Computed values

1. In5GaSb3As3 (Cm, no. 8): DFT (r2SCAN) density 5.553 g/cm³, mean distance to the nearest neighbour 2.670 Å, lattice constant a 19.25 Å, lattice constant b 4.429 Å, lattice constant c 8.896 Å, β of the conventional cell 103.4 °
2. ordered Mg0.75Hg0.25Se (Pmm2, no. 25): DFT (r2SCAN) (remark: doubtful) hole mass (harmonic mean over directions) 0.743 m_e
3. RhAgCuAl5 (P3m1, no. 156): OFR2 volume 15.3 Å³ per atom
4. MoZnO2 (R-3m): DFT-PBEsol density of states within about 0.2 eV of the Fermi level 0.442 states/eV per atom, mean Fermi velocity 5.519 10⁵ m/s
5. SrCu2O2 (I41/amd), +1% biaxial strain in the (100) plane: DFT (r2SCAN) hole mass (harmonic mean over directions) 0.822 m_e, energy relative to the unstrained cell 1.428 meV/atom, mean in-plane stress, positive in tension 1.699 GPa
6. fluorine (Fmmm, no. 69): DFT (LDA) volume 10.4 Å³ per atom
7. Ru3Ni2Cu (P4mm, no. 99), -2.25% biaxial strain in the (001) plane, other dimensions held: DFT (r2SCAN) calculated band gap 0.00 eV
8. Au5Cu3 (I4mm, no. 107), at 4 GPa: AM05 calculated band gap 0.00 eV
9. wurtzite-kesterite Ag2ZnSiS4, +1% uniaxial strain along [001]: hybrid DFT (HSE06) mean electron effective mass 0.23 electron masses
10. C3H20Cl2N2O5Pt (P-1), at 0.5 GPa: r²SCAN+D3(BJ) lattice constant a 6.245 Å, lattice constant c 13.01 Å, density 2.518 g/cm³, mean distance to the nearest neighbour 1.136 Å, shortest distance from Pt to its first shell of neighbours 2.001 Å, longest distance from Pt to its first shell of neighbours 2.588 Å [experiment: C3H20Cl2N2O5Pt (P-1): a = 6.197, b = 8.163, c = 12.978 Å (single crystal, 150 K, single-crystal X-ray diffraction, on the paper's own axes)]
11. anatase (titanium dioxide): RPA@r²SCAN formation energy -3.19 eV per atom [experiment: formation enthalpy -224.6 kcal/mol (anatase, 298 K)]
12. LiIrSi2O6 (R3, no. 146): DFT (r2SCAN) bulk modulus 225 GPa
13. VRh (Pmma, no. 51), on the lattice of TaRh: r²SCAN+SOC density of states within about 0.4 eV of the Fermi level 1.308 states/eV per atom
14. Ni3In2Bi (P6/mmm, no. 191), +2.25% biaxial strain in the (0001) plane: hybrid DFT (HSE06) density of states within about 0.2 eV of the Fermi level 0.393 states/eV per atom
15. Y4HfN5 (I4/m, no. 87): DFT-PBEsol formation energy -1.94 eV per atom
16. Eu2PtCuAl4 (Amm2, no. 38): hybrid DFT (HSE06) net magnetic moment 1.82 μB per atom
17. zinc selenide: hybrid DFT (HSE06) calculated smallest direct gap 2.502 eV [experiment: band gap 2.7 eV (p-type)]
18. Ca2MnO3 (Immm, no. 71), +1.2% uniaxial strain along [010]: DFT (r2SCAN) largest spin moment on one atom 4.495 μB, energy relative to the unstrained cell 0.993 meV/atom, uniaxial stress, positive in tension 2.218 GPa
19. Na2Hg2CaBi2 (R-3m), +2% biaxial strain in the (0001) plane: hybrid DFT (HSE06) (remark: doubtful) energy relative to the unstrained cell 5.155 meV/atom
20. AuAg4 (Immm, no. 71): DFT-PBEsol bulk modulus 130 GPa
21. Ga2Al4P3Sb3 (Pmm2, no. 25): DFT (LDA) (remark: doubtful: it includes the strain energy of another functional's geometry) energy relative to the P-4m2 order with 22% unlike pairs 0.346 meV/atom
22. ordered Hg0.75Zn0.25Se0.5Te0.5 (R3m, no. 160), on the lattice of Cd3ZnSe2Te2: DFT-PBEsol mean distance to the nearest neighbour 2.635 Å, mean distance from the Hg site to its 4 nearest neighbours 2.695 Å
23. Ti3Ta2NbGe4 (Amm2, no. 38), -1% biaxial strain in the (001) plane: DFT-PBEsol volume 15.7 Å³ per atom
24. Ni3GeSe4 (Fmm2, no. 42): DFT-PBEsol density of states within about 0.4 eV of the Fermi level 0.742 states/eV per atom
25. NpAsS (P4/nmm, no. 129), +0.5% biaxial strain in the (001) plane: r²SCAN+SOC density of states within about 0.2 eV of the Fermi level 0.671 states/eV per atom, largest spin moment on one atom 3.528 μB, largest orbital moment on one atom, in size 1.418 μB
26. CuSiP2 (I-42d), -1.2% uniaxial strain along [100]: PET-OMAD-S (machine-learned potential) volume 17.4 Å³ per atom
27. Hf2CoIn (P4/mmm, no. 123), spins alternating (100) planes: DFT (r2SCAN) calculated band gap 0.00 eV
28. kotulskite (palladium monotelluride) (P63/mmc, no. 194): optB88-vdW (remark: without LO-TO splitting) highest zone-center phonon frequency 157 cm⁻¹
29. ordered GeS0.25Te0.75 (R3m, no. 160): DFT-PBEsol volume 24.9 Å³ per atom
30. BaNiCl6 (R-3m, no. 166): BEEF-vdW calculated smallest direct gap 0.182 eV
31. TlIBr6 (P-1, no. 2): MGGAC (remark: doubtful) mean electron effective mass 1.07 electron masses
32. AgAu4Sn (F-43m, no. 216): DFT (r2SCAN) (remark: without LO-TO splitting) highest zone-center phonon frequency 216 cm⁻¹